DFT-PBE gives rhombohedral ordered Mg0.4Zn0.6Se [R3m, no. 160] a hole mass (harmonic mean over directions) of 0.338 m_e.
DFT-PBE predicts that trigonal silver indium bromide AgInBr2 [P-3m1, no. 164] ((0001) in-plane biaxial strain of +4.5%) has a lattice constant a of 4.516 Å, a lattice constant c of 7.127 Å, a density of 5.045 g/cm³, a mean distance to the nearest neighbour of 3.079 Å, a shortest distance from Br to its first shell of neighbours of 2.989 Å and a longest distance from Br to its first shell of neighbours of 2.989 Å.
DFT-PBEsol gives In4Se3S [Pm-3m] (-1.5% uniaxial strain along [111]) a volume of 23.9 Å³/atom.
revPBE predicts that tetragonal O6 Sb1 Sr2 V1 [P4/mmm, no. 123] has a net magnetic moment of 0.16 μB/atom.
Measurements on ZrN (Fm-3m) find a volume of 11.99 Å³/atom (diffraction). PET-OMAD-S (machine-learned potential) gives hexagonal zirconium nitride ZrN [P63/mmc, no. 194] a volume of 12.3 Å³/atom.
DFT-PBEsol predicts that hexagonal Fe2CoNi intermetallic [P-6m2, no. 187] has a lattice constant a of 2.453 Å, a lattice constant c of 8.114 Å, a density of 9.004 g/cm³, a mean distance to the nearest neighbour of 2.453 Å, a shortest distance from Fe to its first shell of neighbours of 2.453 Å and a longest distance from Fe to its first shell of neighbours of 2.481 Å.
optB88-vdW predicts that NaCl-type HfC ((110) in-plane biaxial strain of +1%) has a density of states within about 0.2 eV of the Fermi level of 0.141 states/eV per atom, an energy relative to the unstrained cell of 4.069 meV/atom and a mean in-plane stress, positive in tension of 5.103 GPa.
r²SCAN+rVV10 predicts that rhombohedral Ge1 S4 Sb2 [R3m, no. 160] (+1% [0001] uniaxial strain) has a mean transverse strain of -0.148 %.
CHGNet 0.3.0 (machine-learned potential) predicts that CdZn3S2Te2 [P-4m2] (+1.6% biaxial strain in the (001) plane) (remark: doubtful: it relaxed to a cell whose proportions differ from the given one's by over 8%) has a volume of 26.4 Å³/atom.
DFT-PBE gives monoclinic indium gallium aluminum oxide InGa2AlO6 [Cm, no. 8] (-2% [001] uniaxial strain) a volume of 11.4 Å³/atom.
DFT (LDA) predicts that hexagonal calcium germanide CaGe2 [P6/mmm, no. 191] has a density of states within about 0.2 eV of the Fermi level of 0.386 states/eV per atom and a mean Fermi velocity of 7.938 10⁵ m/s.
DFT (r2SCAN) predicts that Ba2ZrTiO6 [P4mm] has a theoretical smallest direct gap of 2.895 eV.